At the optB86b-vdW level, a (010)-oriented ordered PdGe0.5Si0.5 surface [Pmc2_1, No. 26] (d_slab = 6.3 Å) shows a work function of 4.5 eV.

At the DFT-r2SCAN level, a neutral Si vacancy (V_Si) (next to 3 Mo, 5 Si and 2 W) in W2MoSi6 (tungsten molybdenum silicide) [C222, No. 21] (36 atoms/cell) shows a mean outward shift of the defect site's first shell of neighbours of -0.052 Å and a largest shift of a host atom of 0.171 Å.

Experimentally, the (110) surface of ZnSe (F-43m) has an electron affinity of 4.12 eV ((110) face, photoemission ionisation energy minus band gap). At the DFT-PBEsol level, a (110)-oriented zinc-blende ZnSe surface (d_slab = 15.9 Å) shows an electron affinity of 4.1 eV.

According to MACE-MPA-0 (machine-learned potential), a substitutional La impurity at the Zr site (La_Zr) in ordered Hf0.5Zr0.5O2 [Pc, No. 7] (site fraction 1/4) has a substitution energy of 2.1 eV.

At the DFT-PBEsol level, a (010) slab of TiMoP2 (titanium molybdenum phosphide) [Imm2, No. 44] (d_slab = 9.8 Å) (remark: doubtful: the average over energy may be far from the value at the Fermi level itself, and can even change the other way) shows a density of states within about 0.2 eV of the Fermi level of 0.518 states/eV per atom.

At the DFT-r2SCAN level, the (110) surface of NbP [I41md] (10.6 Å film) shows a work function of 3.8 eV.

According to WC, a substitutional S impurity at the Br site (S_Br) in rock-salt rubidium bromide [Fm-3m, No. 225] (25% S substitution) has a net spin moment of the cell of 1 μB and a largest spin moment on one atom of 0.878 μB.

Measurements on MgO (Fm-3m) find an ionisation energy of 6.7 eV (MIES). At the DFT-PBE level, a (10-10)-oriented wurtzite magnesium oxide surface [P6_3mc, No. 186] (d_slab = 5.7 Å) shows an ionization potential of 5.6 eV.